Calculated properties

* NiCoSrAs2 in #119, (100) surface plane, 6.0 Å film: DFT-PBE electron work function 3.81 eV
* InBi, (100) film, about 10 Å thick, with As for the outermost Bi: DFT-PBE density of states N(E) averaged over approximately EF ± 0.2 eV 0.289 states/eV per atom
* Mo2W in #139, (110) surface plane, 8.9 Å film: DFT-PBEsol density of states N(E) averaged over approximately EF ± 0.2 eV 0.842 states/eV per atom
* Si3C5 in #215: MEAM (force field) enthalpy of mixing ΔH_mix with respect to pure Fd-3m carbon and Fd-3m silicon -128.1 meV/atom
* BP, (110) surface slab, about 8 Å thick: HSE06@PBE E_vac − E_VBM 6.08 eV
* AlGaInAs3 in #156, substitutional Si impurity at the Ga site (Si_Ga), 1 in 4: PBE0 calculated energy separation between the highest filled and lowest empty states 0.000 eV
* SiO2 in #1, substitutional P impurity at the O site (P_O) (site 6 of 8), 1 in 16: DFT (LDA) net spin magnetisation per cell 1 μB, maximum local spin moment 0.311 μB
* Li4GeO4 in #63: rigid-ion Morse (force field) average volume per atom 9.8 A^3/atom; vs measured: volume 9.60 Å³/atom (diffraction)
* PtPBr in #156, neutral Pt on the Br site (Pt_Br), 27-atom cell: rev-vdW-DF2 average outward displacement of the defect's nearest neighbors 0.044 Å, maximum displacement of a host atom from its unrelaxed position 0.071 Å
* Cd2SeSO8 in #6: PBE+D3(BJ) calculated largest spacing between adjacent energy levels near the Fermi level 2.169 eV, calculated energy separation between the highest filled and lowest empty states 2.169 eV
* PtK2C2 in #164, (11-20) surface plane, 5.2 Å film: DFT-PBE E_vac − E_VBM 1.35 eV
* A15 AlNb3, substitutional Ge impurity at the Al site (Ge_Al), 1 in 8: DFT (r2SCAN) a 5.176 Å, average distance from the dopant site to its 12 nearest neighbors 2.872 Å, per-atom volume change ΔV/V0 -0.216 %
* NaLuS2 in R-3m, (11-20) surface, 7.7 Å film: DFT (r2SCAN) electron affinity (EA) 2.34 eV
* Hf2Mn in Fd-3m: DFT-PBE density of states N(E) averaged over approximately EF ± 0.4 eV 0.883 states/eV per atom
* Ta5NbN6 in P-62m: PET-OMat-S (machine-learned potential) minimum optical phonon frequency ω_min at the Γ point (imaginary modes negative) 152.2 cm-1
* CdCl2 in R-3m, neutral Cl interstitial, 48-atom cell: DFT (LDA) calculated largest spacing between adjacent energy levels near the Fermi level 1.320 eV, calculated energy separation between the highest filled and lowest empty states 0.524 eV; vs measured: undoped CdCl2 (R-3m): band gap 6.4 eV (single crystal, near-normal-incidence reflectance)
* ordered Ge0.5Si0.5O2 in #9, (010) surface plane, 8.9 Å film: DFT-PBE avg. NN distance rNN 1.625 Å, height difference between the highest and lowest nuclei in the film 8.046 Å, shortest interatomic distance d_min 1.553 Å
* α-SnS in Pnma, (010) surface, 8.1 Å film: DFT-PBEsol electron affinity (EA) 4.06 eV; vs measured: SnS (Pnma): electron affinity 3.65 eV (single crystal, 300 K, XPS and IPES)
* Sn2S3Se in R-3m: DFT-PBEsol a 7.468 Å, lattice parameter c 17.86 Å, crystal density 4.765 g cm⁻³, avg. NN distance rNN 2.597 Å, avg. distance from Se to its 3 NNs 2.696 Å
* ordered Hf0.5Ti0.5GeSi in #5: PET-OMat-S (machine-learned potential) enthalpy of formation -0.43 eV/atom
* sinoite (Si2N2O), (010) surface plane, 11.1 Å film: HSE06@PBE calculated bandgap energy 4.63 eV
* Zr2Sn2S7Se in Cm, neutral Sn-on-S antisite (site 2 of 5), 24-atom cell, from the pure elements: r²SCAN+D3(BJ)-ATM E_form 1.46 eV
* HfTiO4 in P21/c, (001) surface, 7.8 Å film: DFT-PBE E_vac − E_VBM 6.36 eV
* ordered Mg0.5Zn0.5I2 in #10, 2D slab, 1 layer: HSE06@PBE electron affinity (EA) 3.86 eV